PBE+U run on Rb3CoNiO4 (Cmcm) finished: volume = 18.5 Å³/atom
GGA-PBEsol run on LaLuAl2O6 (I-42m) finished: electron effective mass = 0.71 mₑ
r²SCAN run on Nb2CAs (Pmc21), at 4.5 GPa finished: density of states within about 0.2 eV of the Fermi energy = 0.392 states/eV per atom
GGA-PBE run on CoCu2Ag (P2/m) finished: density ρ = 9.182 g cm⁻³, avg. NN distance rNN = 2.620 Å, lattice parameter a = 4.621 Å, cell parameter along the b axis = 2.620 Å, unit cell dimension c = 4.670 Å, angle between the a and c axes of the conventional cell = 110.0 °
GGA-PBEsol run on fluorite-type cobalt disilicide, +2.4% biaxial strain in the (001) plane finished: density of states within about 0.2 eV of the Fermi energy = 0.355 states/eV per atom, mean Fermi velocity ⟨vF⟩ = 7.148 10⁵ m/s, E_strained − E_unstrained = 9.663 meV/atom, average in-plane normal stress (+ tensile, − compressive) = 5.317 GPa
HSE run on HfTi3O8 (Cm), +2.4% biaxial strain in the (001) plane finished: theoretical energy band gap = 3.42 eV
GGA-PBE run on gallium nitride finished: εs = 10.9; vs experiment: static permittivity = 8.9 (wurtzite)
GGA-PBEsol run on InGaAl4As6 (C222), +2.4% biaxial strain in the (001) plane, other dimensions held finished: hole eff. mass (directional harmonic avg.) = 0.138 mₑ, E_strained − E_unstrained = 12.20 meV/atom, average in-plane normal stress (+ tensile, − compressive) = 3.332 GPa
GGA-PBE run on ZrTaNbN3 (Imm2), +0.5% uniaxial strain along [100] finished: lattice parameter a = 3.159 Å, cell parameter along the b axis = 4.471 Å, unit cell dimension c = 9.558 Å, density ρ = 10.02 g cm⁻³, avg. NN distance rNN = 2.213 Å, shortest center-to-vertex distance in the Nb coordination polyhedron = 2.236 Å
HSE run on lead nickel tungstate (Fm-3m), +2% uniaxial strain along [001] finished: theoretical energy band gap = 3.45 eV
PBEsol0 run on Mg2TiGeO6 (R3) finished: theoretical energy band gap = 5.57 eV
PBE0@PBE run on Si (C2/m), +3.6% uniaxial strain along [100], other dimensions held finished: theoretical Eg (direct) = 1.822 eV; vs experiment: unstrained Si (diamond, Fd-3m): smallest direct gap = 3.4 eV (approximate)
GGA-PBE run on hafnium titanate (P2_1/m), +2.4% biaxial strain in the (010) plane finished: E_strained − E_unstrained = 9.341 meV/atom, average in-plane normal stress (+ tensile, − compressive) = 5.338 GPa
GLLB-SC run on In2GaSb3Se9, isolated sheet finished: hole eff. mass (directional harmonic avg.) = 0.433 mₑ
GGA-PBEsol run on ZnSb2TiS6 (R3) finished: hole eff. mass (directional harmonic avg.) = 0.569 mₑ
PBE+U run on RbFe2TaO6 (Imm2) finished: maximum spin magnetic moment on a single atom = 4.210 μB
GGA-PBEsol run on MnFePd6 (P4/mmm), -1.5% biaxial strain in the (001) plane finished: lattice parameter a = 5.345 Å, unit cell dimension c = 3.910 Å, density ρ = 11.14 g cm⁻³, avg. NN distance rNN = 2.663 Å, shortest center-to-vertex distance in the Mn coordination polyhedron = 2.672 Å, maximum first-shell bond length around manganese = 2.728 Å
GGA-PBEsol run on Sc3InGa2N6 (P3m1) finished: formation energy = -1.02 eV per atom
GGA-PBEsol run on buetschliite (K2CaC2O6), -3% biaxial strain in the (10-10) plane finished: strain component in the direction normal to (10-10) = 1.927 %
r²SCAN run on B2 TiCo (Pm-3m) finished: elastic Debye temperature θD = 506.8 K; vs experiment: Debye temperature = 400 K (from elastic constants, quoted from Siethoff)
GGA-PBE run on BeCu4O6 (R-3m) finished: theoretical energy band gap = 0.00 eV
GGA-PBEsol run on CaPbTi2O6 (Pmm2) finished: lattice parameter a = 3.764 Å, cell parameter along the b axis = 7.598 Å, unit cell dimension c = 4.389 Å, density ρ = 5.807 g cm⁻³, avg. NN distance rNN = 1.965 Å
GGA-PBEsol run on monoclinic InGaO3 (C2/m) (remark: doubtful: it includes the strain energy of another functional's geometry) finished: formation energy = -1.72 eV per atom
vdW-DF2 run on PbTiBr6 (R3) finished: theoretical Eg (direct) = 1.297 eV
PET-MAD-S 1.6 (machine-learned potential) run on Sn3CGe2 (Cm) (remark: without LO-TO splitting) finished: ω_max(Γ) = 534 1/cm
GGA-PBE run on ZrSn2GeSi2N8 (Pm) finished: volume = 14.1 Å³/atom
PET-MAD-S 1.6 (machine-learned potential) run on PdNiSi2 (P2_1/m), -0.75% biaxial strain in the (001) plane finished: volume = 13.3 Å³/atom
PET-OMat-S (machine-learned potential) run on GeBiSbS4 (I-4m2) finished: volume = 24.2 Å³/atom
SCAN run on β-quartz silica, +1% biaxial strain in the (10-10) plane finished: E_strained − E_unstrained = 1.751 meV/atom, average in-plane normal stress (+ tensile, − compressive) = 2.223 GPa
GGA-PBEsol run on BaSi2 (P6/mmm) finished: theoretical energy band gap = 0.00 eV; vs experiment: BaSi2 (phase not stated): band gap = 1.3 eV (indirect, approximate)
GGA-PBEsol run on Sn2HfSiO8 (Cmm2) finished: volume = 11.1 Å³/atom
GGA-PBEsol run on epsilon-FeSi-type nickel monosilicide finished: density of states within about 0.2 eV of the Fermi energy = 0.348 states/eV per atom